First-principles data

* sulvanite copper niobium selenide (No. 215): DFT (PBE) directionally averaged hole effective mass (harmonic mean) 0.661 m_e
* fluorite calcium fluoride: HSE06@PBE calculated Eg^dir 9.791 eV [lab value: smallest direct gap 12.1 eV (far-UV reflectance)]
* Ta3VC2 (P3m1): PET-OMat-S (machine-learned potential) wavenumber of the lowest-lying optical phonon at the Brillouin zone centre (negative if imaginary) 55.58 1/cm
* MgY (No. 221), in the YZn lattice: r2SCAN meta-GGA density of states within about 0.2 eV of the Fermi energy 1.008 states/eV per atom, mean magnitude of the group velocity on the Fermi surface 3.308 10⁵ m/s, ħω_p (directional average) 3.968 eV, direction-averaged ρλ 11.53 10⁻¹⁶ Ω m²
* cadmium thiogallate (CdGa₂S₄), under 3 GPa pressure: DFT (PBEsol) V/N 20.8 Å³ per atom [lab value: CdGa2S4 (I-4) at ambient pressure: volume 22.37 Å³/atom (diffraction)]
* AuInO₂ (No. 194): DFT (PBEsol) V/N 14.7 Å³ per atom
* Al₃CoRh₂ (No. 164): DFT (PBEsol) bulk modulus K 206 GPa
* AsBrCa₂ (No. 166): DFT (PBEsol) bulk modulus K 35 GPa
* zinc-blende boron phosphide, under biaxial strain of -1.5% in the (001) plane: PET-OMat-S (machine-learned potential) V/N 11.5 Å³ per atom [lab value: unstrained BP (F-43m): volume 11.77 Å³/atom (diffraction)]
* antifluorite rubidium telluride, uniaxial [001] strain of -1%: DFT (PBEsol) shear modulus (VRH average) 5.70 GPa, E_Hill 14.91 GPa, strain energy 0.252 meV/atom, σ (uniaxial, tension positive) -0.160 GPa, ν (Hill average) 0.309
* TiB (Pnma): DFT (PBEsol) V/N 10.4 Å³ per atom [lab value: volume 10.67 Å³/atom (diffraction)]
* Mg2TiSnO6 (R3): DFT (PBEsol) (remark: doubtful) directionally averaged hole effective mass (harmonic mean) 1.730 m_e
* Ge₃Ti (No. 139), in the TiGa₃ lattice: r2SCAN meta-GGA density of states within about 0.2 eV of the Fermi energy 0.529 states/eV per atom, mean magnitude of the group velocity on the Fermi surface 4.986 10⁵ m/s
* AlN₂Y (No. 156): r2SCAN meta-GGA average electron effective mass 0.26 m_e
* NaNbS₂ (No. 194), -1.5% axial strain along [0001] at fixed cross-section: optB88-vdW average electron effective mass 0.58 m_e
* rock-salt barium selenide, uniaxial [110] strain of -1.5%: vdW-DF-C09 directionally averaged hole effective mass (harmonic mean) 0.491 m_e, strain energy 1.243 meV/atom, σ (uniaxial, tension positive) -0.746 GPa
* AsB₂N (No. 115), under 9 GPa pressure: PET-OMat-S (machine-learned potential) V/N 9.3 Å³ per atom
* AlB2N2P (P3m1): DFT (PBEsol) elastic tensor component C44 83.80 GPa, ν (Hill average) 0.282, longitudinal sound velocity vl (polycrystalline) 10.40 km/s, transverse sound velocity vt of the polycrystalline aggregate 5.728 km/s, θD^el 897.1 K
* Hf4C3N (Pm-3m): r2SCAN meta-GGA (remark: doubtful: it includes the strain energy of another functional's geometry) enthalpy of mixing ΔH_mix from the Fm-3m end members HfC and HfN -62.01 meV/atom
* ordered Mg₀.₇₅Zn₀.₂₅S (No. 215): DFT (PBEsol) V/N 21.7 Å³ per atom
* NaN3 (R-3m), at 6 GPa: DFT (PBEsol) (remark: without LO-TO splitting) top zone-centre optical mode 2328 1/cm
* LiMg (No. 123), 1:1 superlattice: r2SCAN meta-GGA calculated bandgap 0.00 eV
* InS₂Ta (No. 187): revPBE calculated bandgap 0.00 eV
* fluorite-type platinum dialuminide (No. 225): r2SCAN meta-GGA e-ph coupling constant 0.432, electronic MFP λe (T = 300 K) 13.19 nm